Computed values

Crystal  Space group  System  observed  Method  Volume [Å³ per atom]
O2S  #15  -  O2S (Aea2): volume 18.45 Å³/atom (143 K, diffraction)  r2SCAN+D3(BJ)  14
AuCl6Zr  #2  biaxial ε∥ = -3%, (010) plane  -  HSE06+D3(BJ)  24
chalcopyrite As2CdGe  -  at p = 2 GPa  -  rev-vdW-DF2  26
AlAsGa4N4  #119  at p = 5 GPa  -  HSE06  13
IrNb3  #223  -  volume 16.89 Å³/atom (diffraction)  r2SCAN  17
C2Ge3Si5  #160  at p = 4 GPa  -  PBEsol  16
CdHgS2  #122  biaxial ε∥ = +1.5%, (100) plane  -  Stillinger-Weber (force field)  25
BeCu4S4Te  #160  -  -  PET-OMAD-S (machine-learned potential)  17
Ag4Br3Cl  Amm2  -  -  PBEsol  29
β-Sn  I41/amd  +1% biaxial strain in the (110) plane  unstrained Sn (I41/amd): volume 27.06 Å³/atom (298 K, diffraction)  r2SCAN  28
SiGe  P4322  +2.4% uniaxial strain along [001]  -  WC  22
La2MgO6Sn  #148  -  -  optPBE-vdW  13